orthorhombic LiClO₄ in Pnma; HSE; atomic volume 12.3 Å³ per atom [experimental value: volume = 11.91 Å³/atom (173 K, diffraction)]
VO(OH)2 in Amm2; r2SCAN+rVV10; atomic volume 8.3 Å³ per atom
cubic K₂LiCuF₆ in Fm3̄m; r²SCAN; atomic volume 12.3 Å³ per atom
Ba2NH in P63/mmc; r2SCAN+rVV10; atomic volume 22.6 Å³ per atom [experimental value: Ba2NH (R-3m): volume = 23.97 Å³/atom (293 K, diffraction)]
orthorhombic Y₃Tc₃Ga₈ in Immm; r²SCAN; atomic volume 17.8 Å³ per atom
orthorhombic SrAuSeF in Cmme; r2SCAN+rVV10; atomic volume 20.6 Å³ per atom
trigonal SrAs₂O₆ in P3̄1m; r2SCAN+rVV10; atomic volume 12.3 Å³ per atom
hexagonal Hf₂InB₂ in P6̄m2; r2SCAN+rVV10; atomic volume 14.6 Å³ per atom
cubic IrInSn in F4̄3m; r²SCAN; atomic volume 21.3 Å³ per atom
Cs2Pb2O3 in I213; r²SCAN; atomic volume 27.1 Å³ per atom
rhombohedral Li₂RhF in R3̄m; r²SCAN; atomic volume 10.5 Å³ per atom
YRuB2 in Pnma; r²SCAN; atomic volume 12.4 Å³ per atom